Computed values

When Hf₃TaVSi₃N (space group P-31m, no. 162) is calculated with r²SCAN (remark: the magnetic order is undecided), the net spin moment is 0.02 μB per atom.
When ZrAu4Al2 (space group I4/mmm) is calculated with r²SCAN (remark: the magnetic order is undecided), the net spin moment is 0.05 μB per atom.
We ran r²SCAN on double perovskite Ba₂InTaO₆ (210) and found that its surface energy is 1.38 J/m2.
We ran r²SCAN on CaNi₄As₂ (space group P4₂/mnm, no. 136) and found that its net spin moment is 0.00 μB per atom.
When Ca₄Rh₇As₆ (space group Im-3m, no. 229) is calculated with r²SCAN, the E_f is -0.92 eV per atom.
We ran learned potential, on a structure that it relaxed and DFT didn't on RuIr₂Al₂Si (001) (space group P4mm, no. 99) and found that its CO adsorption energy from a machine learning potential (structure relaxed with that potential, not DFT) is -1.23 eV.
When Si₃N₄ (space group C2/m, no. 12) is calculated with r²SCAN, the E_f is -1.13 eV per atom. In experiments on Si3N4 (P63), the formation enthalpy is -828 kJ/mol (powder, 298.15 K, fluorine combustion calorimetry).
When Zr₁₆N₁₇ (space group R-3m, no. 166) is calculated with r²SCAN, the atomic volume is 12.5 A^3/atom.
When MnGe₂O₆ (211) (space group P4₂/mnm, no. 136) is calculated with r2SCAN+U, the surface energy is 1.41 J/m2.
We ran derived from the study of a defect (r2SCAN, against HSE06's band edges), and from the study of self-trapping (r2SCAN, with the carrier's self-interaction removed) on Sc₃O₄F (space group Pnma, no. 62) and found that its ΔE for replacing h⁺ with H⁺ is -1.76 eV.
We ran r²SCAN on ZrCuSi (space group Pnma, no. 62) (elements: metals) and found that its lowest formation energy of an AB + BA antisite defect pair is 1.25 eV.
When LiBa₂Th₂ONF₈ (space group I-4m2, no. 119) is calculated with G₀W₀@r2SCAN, the calculated electronic energy gap Eg in the G0W0 approximation is 6.09 eV.
We ran r²SCAN on NaSr₄GdAg₆(AsO₄)₆ (space group P1, no. 1) and found that its atomic volume is 14.7 A^3/atom.
We ran r²SCAN on V₄Tc (space group I4/m, no. 87) and found that its mean energy for a set of vacant lattice sites is 3.32 eV.
We ran r2SCAN+rVV10 on Ba₅Bi₂O₂ (space group Pnma, no. 62) and found that its E_f is -1.93 eV per atom.
We ran r²SCAN on GdMgAlO₄ (space group P2₁/c, no. 14) and found that its E_f is -3.27 eV per atom.
When Mg₂Be₆Te₃Se₅ (space group P1, no. 1) is calculated with r2SCAN+rVV10, the net spin moment is 0.00 μB per atom.
We ran r²SCAN on a neutral vacant nitrogen site (VN) in Be₉C₃N₂ (space group P2/m, no. 10) and found that its vacancy-induced Δμ_tot is 0.00 μB.
When IrAsSe (space group P2₁, no. 4) is calculated with HSE06, the calculated electronic band gap is 1.66 eV.
When AcCuBi₂ (103) (space group I4/mmm, no. 139) is calculated with r2SCAN+rVV10, the work function φ is 4.08 eV.
When KBa₇Bi₃Se₃ (space group R3, no. 146) is calculated with HSE06, the calculated electronic band gap is 1.49 eV.
When Y₂Al₂C₃ (space group R-3m, no. 166) is calculated with r²SCAN, the bulk modulus B is 139 GPa.
When KAl₅O₂N₄ (space group I-4m2, no. 119) is calculated with r2SCAN+rVV10, the calculated electronic band gap is 4.35 eV.
When TiV₂C (space group Cmcm, no. 63) is calculated with r²SCAN, the mass density is 5.87 g/cm3, the E_compound − E_competing phases is 85 meV per atom, the cohesive energy Ec is 5.85 eV per atom and the DOS(EF) is 0.69 per eV per atom.